First-principles data

orthorhombic ordered InCl0.5I0.5 [#38], +0.75% uniaxial strain along [010] by rev-vdW-DF2 → longest distance from I to its first shell of neighbours 3.328 Å, mean transverse strain -0.288 %
orthorhombic AlBAs2 [#38] by PBE+D3(BJ) → density of states within about 0.4 eV of the Fermi level 0.323 states/eV per atom
hexagonal ordered W0.75Mo0.25Se2 [#187], -2% biaxial strain in the (0001) plane by GFN1-xTB (tight binding) → calculated smallest direct gap 1.528 eV
orthorhombic CsPbSnBr5 [#69] by PBE → volume 37.3 Å³/atom
hexagonal WTiSi2 [#187] by MACE-MPA-0 (machine-learned potential) → shear modulus (Hill average) 38.23 GPa, Young's modulus (Hill average) 104.9 GPa, elastic constant C11 142.8 GPa, elastic constant C12 112.3 GPa, elastic constant C13 147.3 GPa, elastic constant C33 251.6 GPa
trigonal ordered ZnS0.5Te0.5 [#156] by HSE06 → calculated smallest direct gap 1.254 eV
tetragonal NdNi2Si2 [#139] by PBEsol → volume 15.1 Å³/atom [experiment: volume 15.53 Å³/atom (diffraction)]
orthorhombic ordered Ge0.25Si0.75 [#42], -1% uniaxial strain along [001] by SevenNet-l3i5 (machine-learned potential) (remark: without LO-TO splitting) → highest zone-center phonon 431 cm-1 [experiment: Ge0.25Si0.75 (diamond-type random alloy, Fd-3m): highest zone-centre phonon 502 cm⁻¹ (film, 300 K, Raman scattering)]
La2FeAlO6 [R-3] by SevenNet-0 (machine-learned potential) → bulk modulus 160 GPa
Pt4Bi7Sb [R3], -0.8% biaxial strain in the (0001) plane by PBEsol → volume 24.8 Å³/atom
Pd6AlBBi [P-6], -2.4% uniaxial strain along [0001] by PBEsol → volume 14.6 Å³/atom
cubic PdSn [#221] by PBEsol → formation energy -0.40 eV/atom
WSSe [P-6m2], P-6m2 order with 30% unlike pairs by rev-vdW-DF2 → calculated band gap 0.82 eV [experiment: WSSe (P3m1): optical gap 1.89 eV (film, 1 layer, 4 K, reflectance contrast and photoluminescence)]
orthorhombic ordered Ta0.5Nb0.5P [#44], Imm2 order with 50% unlike pairs by PBEsol → volume 15.5 Å³/atom
tetragonal Li4GdCu5Cd2 [#127] by PBE+U → volume 16.0 Å³/atom
orthorhombic FeCoPtNi [#47], +0.8% uniaxial strain along [001] by PBE → magnetic moment 1.38 μB/atom [experiment: unstrained Fe0.25Co0.25Ni0.25Pt0.25 (alloy, Fm-3m): saturation moment per atom 1.464 μB (magnetization isotherm at 50 K)]
spinel CoRh2O4 by r2SCAN → largest spin moment on one atom 2.574 μB [experiment: ordered moment 3.11 μB (for Co, at 4 K, by neutron diffraction, on a powder)]
monoclinic Li2NiTiS4 [#10], -2% uniaxial strain along [001] by PET-OMat-S (machine-learned potential) → energy relative to the unstrained cell 1.398 meV/atom, uniaxial stress, positive in tension -1.317 GPa
YScO3 [Imma] by PBE → calculated smallest direct gap 3.580 eV
Nowotny–Juza LiZnP, -0.5% uniaxial strain along [001] by GW (G0W0@PBE) → calculated band gap 1.73 eV [experiment: unstrained LiZnP (F-43m): band gap 2.04 eV (direct)]
orthorhombic PtCu3Al8 [#21], -1.5% biaxial strain in the (001) plane by PET-OMat-S (machine-learned potential) → volume 15.1 Å³/atom
PbSrHfSnO6 [P4/mmm] by SevenNet-0 (machine-learned potential) → volume 14.1 Å³/atom
trigonal LaLuO3 [#156] by HSE06 → calculated band gap 5.76 eV [experiment: LaLuO3 (perovskite, Pnma): optical gap 5.6 eV]
TaS2, 2D form, +0.75% biaxial strain in its plane by PET-MAD-S 1.6 (machine-learned potential) → lowest optical phonon at the zone centre (negative if imaginary) 194.7 cm⁻¹